Simulation summary

PBEsol run on CrB-type NbB finished: a = 3.277 Å, lattice parameter b = 8.690 Å, lattice constant c = 3.152 Å [observed: a = 3.297, b = 8.722, c = 3.165 Å (on the paper's own axes)]
optB88-vdW run on Cs2ZnGe3Te8 (P212121) finished: a = 8.225 Å, lattice parameter b = 13.170 Å, lattice constant c = 18.971 Å [observed: a = 8.134, b = 13.114, c = 18.826 Å (293 K, diffraction, on the paper's own axes)]
vdW-DF2 run on half-Heusler TiCoSn finished: a = 6.087 Å [observed: a = 5.997 Å (diffraction)]
revPBE run on CaAlSiN3 (Cc) finished: a = 9.966 Å, lattice parameter b = 5.722 Å, lattice constant c = 5.101 Å, interaxial angle β = 90.07 degrees
HSE06 run on CeNiC2 (Amm2) finished: a = 3.879 Å, lattice parameter b = 4.524 Å, lattice constant c = 6.107 Å [observed: a = 3.876, b = 4.548, c = 6.161 Å (orthorhombic CeNiC2 type, 300 K, neutron powder diffraction, on the paper's own axes)]
optB86b-vdW run on CdCl2 (R-3m) finished: a = 3.842 Å, lattice constant c = 17.514 Å [observed: a = 3.854 Å (CdCl2 type)]
rev-vdW-DF2 run on cubic perovskite KMnF3 finished: a = 4.193 Å [observed: a = 4.182 Å (cubic, single crystal, 192.4 K, X-ray Bond technique)]
vdW-DF2 run on K2CuGa3Se6 (C2/c) finished: a = 11.484 Å, lattice parameter b = 11.508 Å, lattice constant c = 21.318 Å, interaxial angle β = 97.84 degrees
PBE+D3 run on tetragonal KN3 finished: a = 6.112 Å, lattice constant c = 7.059 Å [observed: a = 6.09, c = 7.056 Å (tetragonal, 298 K)]
HSEsol run on CrB-type YSi (Cmcm) finished: a = 4.246 Å, lattice parameter b = 10.473 Å, lattice constant c = 3.793 Å [observed: a = 4.26, b = 10.53, c = 3.83 Å (orthorhombic Cmcm, 300 K, powder XRD, on the paper's own axes)]
r²SCAN0 run on NaMnF3 (Pnma) finished: a = 5.712 Å, lattice parameter b = 7.914 Å, lattice constant c = 5.468 Å [observed: a = 5.747, b = 8.004, c = 5.548 Å (diffraction, on the paper's own axes)]
MS2 run on hcp Ru (P63/mmc) finished: a = 2.695 Å, lattice constant c = 4.249 Å [observed: a = 2.706 Å (hexagonal close-packed)]
r²SCANh run on tetragonal BaC2 (I4/mmm) finished: a = 4.375 Å, lattice constant c = 7.234 Å [observed: a = 4.41, c = 7.07 Å (CaC2 type)]
optB86b-vdW run on FeSi-type OsSi (P213) finished: a = 4.777 Å [observed: a = 4.729 Å (cubic)]
vdW-DF2 run on CuSe3Br (Pmna) finished: a = 15.025 Å, lattice parameter b = 4.962 Å, lattice constant c = 7.865 Å [observed: a = 14.363, b = 4.488, c = 7.696 Å (diffraction, on the paper's own axes)]
HSE06 run on NdGaO3 (Pnma) finished: a = 5.533 Å, lattice parameter b = 7.712 Å, lattice constant c = 5.415 Å [observed: a = 5.498 Å (295 K, X-ray Bond method, on the paper's own axes)]
vdW-DF3-opt2 run on rock-salt YbSe finished: a = 5.781 Å [observed: a = 5.934 Å]
B3LYP run on RbSb (P212121) finished: a = 7.374 Å, lattice parameter b = 7.679 Å, lattice constant c = 13.166 Å [observed: a = 7.315, b = 7.197, c = 12.815 Å (on the paper's own axes)]
PBEsol run on corundum-type Mg4Ta2O9 (P-3c1) finished: a = 5.161 Å, lattice constant c = 14.015 Å [observed: a = 5.17, c = 14.143 Å (Nb2Mn4O9 type)]
HSE06+D3 run on hexagonal close-packed Tl finished: a = 3.450 Å, lattice constant c = 5.375 Å [observed: a = 3.46 Å (hex)]
PBE+D3 run on Li2CdGeS4 (Pmn21) finished: a = 7.736 Å, lattice parameter b = 6.734 Å, lattice constant c = 6.351 Å [observed: a = 7.737, b = 6.85, c = 6.369 Å (single crystal, 295 K, single-crystal X-ray diffraction, on the paper's own axes)]
r²SCAN0 run on monoclinic GaTe (C2/m) finished: a = 18.273 Å, lattice parameter b = 4.076 Å, lattice constant c = 10.816 Å, interaxial angle β = 107.88 degrees [observed: a = 17.404, b = 4.077, c = 10.456 Å (on the paper's own axes)]
vdW-DF3-opt2 run on CaAl2Si2O7(OH)2·H2O (Cmcm) finished: a = 5.837 Å, lattice parameter b = 8.838 Å, lattice constant c = 13.171 Å [observed: a = 5.852, b = 8.797, c = 13.126 Å (296 K, diffraction, on the paper's own axes)]
PBE run on C14 ScFe2 finished: a = 4.904 Å, lattice constant c = 8.058 Å [observed: a = 4.974, c = 8.135 Å (300 K, powder XRD)]